{"formula": "Ge₂SiC", "sg": "P3m1", "case": "under 0.5 GPa pressure", "xc": "rev-vdW-DF2", "unit cell dimension a [Å]": 3.024, "c-axis lattice parameter [Å]": 8.300, "D_calc [g/cm^3]": 4.683, "average distance from each atom to its closest neighbor [Å]": 2.062, "minimum first-shell distance around C [Å]": 1.850, "longest C–X distance (X = first-shell neighbor) [Å]": 2.034}
{"formula": "Nb₂SnPbO₆", "sg": "P4/mmm", "case": "+1.6% isotropic strain within the (100) plane", "xc": "MACE-MPA-0 (machine-learned potential)", "strain energy per atom [meV/atom]": 6.013, "average in-plane stress (σ_xx + σ_yy)/2 (tensile > 0) [GPa]": 4.303}
{"formula": "Ni3Ge5As6", "sg": "I-43m", "xc": "PBE", "heat of formation [eV per atom]": 0.04}
{"formula": "MoWTe₄", "sg": "P-6m2", "case": "under 3 GPa pressure", "xc": "LDA", "m_h* (harmonic average over directions) [m₀]": 1.203}
{"formula": "Al₂SeS", "sg": "P-6m2", "xc": "PBE", "m_h* (harmonic average over directions) [m₀]": 0.515}
{"formula": "Ge₃SiO₈", "sg": "P2/m", "case": "(010) in-plane biaxial strain of +2.4%, no out-of-plane cell relaxation", "xc": "PBE+D3(BJ)", "conduction-band effective mass [m₀]": 0.26}
{"formula": "Zr₂SrBaO₆", "sg": "Amm2", "case": "(001) in-plane biaxial strain of -1.5%, no out-of-plane cell relaxation", "xc": "LDA", "calculated smallest valence-to-conduction band gap at the same k-point [eV]": 3.444}
{"formula": "InAgCs₂Br₆", "sg": "P4/mmm", "lab value": "InAgCs2Br6 (Fm-3m): optical gap 2.36 eV (powder, diffuse reflectance)", "xc": "optB88-vdW", "calculated band gap E_g [eV]": 0.00}